Computed values

With PBE+D3(BJ), we obtain for Hf3ZrTe4SSe3 (space group Cm) a V/N of 26.4 Å³/atom.

Calculations on a sheet of MnCl3 (space group P3212) (1 layer) with r2SCAN+rVV10 (remark: not the ground state) yield an EA of 6.39 eV.

With PBE+D3(BJ), we obtain for a sheet of 3R-MoSe2 (space group R3m) (2 layers) an average nearest-neighbor distance of 2.527 Å, a distance between the outermost atomic planes of 9.703 Å and a mean layer spacing of 6.354 Å.

Calculations on VMn$_{2}$Al (space group Fm$\bar{3}$m, No. 225) with AM05 (remark: doubtful) yield a density of electronic states g(E) within roughly 0.4 eV on either side of the Fermi level of 0.884 states/eV per atom, a spin polarization ratio near the Fermi energy of -51.98 % and a maximum local spin moment of 1.612 μB. As measured, VMn2Al (Fm-3m) has an ordered moment of 1.5 μB (for Mn, give or take 0.3, by neutron diffraction).

With GGA-PBE, we obtain for layered hexagonal aluminum nitride a calculated largest eigenvalue gap in the neighborhood of the Fermi level of 3.423 eV and a calculated highest occupied to lowest unoccupied eigenvalue gap of 3.423 eV. Measurements on AlN (phase not stated) find a band gap of 6.2 eV (298 K, second group's measurement, ±0.1 eV, optical absorption).

With r²SCAN, we obtain for a Sc atom occupying a Zr lattice site in HfZrN$_{2}$ (space group P$\bar{1}$, No. 2) (1 in 8) a unit cell dimension a of 3.215 Å, a unit-cell parameter b of 5.564 Å, a c-axis lattice parameter of 5.587 Å, a ⟨d⟩ from the doped site to its 6 NNs of 2.267 Å and a change in average atomic volume of -0.423 %.

With HSE06@PBE, we obtain for the (100) face of anatase hafnium dioxide (8.0 Å film) an EA of 1.90 eV. As measured, HfO2 (phase not stated) has an electron affinity of 2.5 eV.

Calculations on TaNbCo$_{6}$ (space group Fm$\bar{3}$m, No. 225) with rev-vdW-DF2 yield a density of electronic states g(E) within roughly 0.4 eV on either side of the Fermi level of 1.025 states/eV per atom.

With GGA-PBEsol, we obtain for an Au atom occupying a Zn lattice site in LiNbO3-type zinc metastannate (1 in 8) a calculated largest eigenvalue gap in the neighborhood of the Fermi level of 0.797 eV and a calculated highest occupied to lowest unoccupied eigenvalue gap of 0.000 eV. Measurements on undoped ZnSnO3 (R3c) find a band gap of 3.4 eV.

Calculations on Sn$_{2}$SiGe$_{3}$N$_{8}$ (space group Pm, No. 6) with GGA-PBEsol yield an average high-frequency dielectric constant of 5.793 and an isotropically averaged refractive index n(λ → ∞) of 2.407.

With WC, we obtain for the (10$\bar{1}$0) face of wurtzite zinc(II) selenide (space group P6$_{3}$mc, No. 186) (3.4 Å film) an EA of 3.18 eV. As measured, ZnSe (F-43m) has an electron affinity of 4.06 eV.

Calculations on Pb$_{4}$HfZrTi$_{2}$O$_{12}$ (space group I4mm, No. 107) with HSE (remark: doubtful: it includes the strain energy of another functional's geometry) yield an excess enthalpy over a mechanical mixture of P4mm Pb$_{2}$ZrTiO$_{6}$ and P4mm Pb$_{2}$HfTiO$_{6}$ of 0.239 meV/atom.

Calculations on an As atom occupying a Te lattice site in TiRuTe (space group F$\bar{4}$3m, No. 216) (1 in 8) with r²SCAN yield a substitution energy of 0.41 eV.

With MACE-MPA-0 (machine-learned potential), we obtain for Cs$_{5}$RbO$_{2}$Br$_{2}$ (space group I4/mmm, No. 139) a V/N of 39.0 Å³/atom.

With GGA-PBEsol, we obtain for the (001) face of stishovite (silicon dioxide) (space group P4$_{2}$/mnm, No. 136) (4.0 Å film) a surface energy σ of 3.16 J/m^2. As measured, SiO2 (amorphous) has a mean surface energy of 0.259 J/m² (296 K, heat of solution).

With PET-MAD-S 1.6+D3(BJ) (machine-learned potential), we obtain for a sheet of InGaSe2 (space group R3m) (4 layers) an energy of cleavage of 0.31 J/m^2.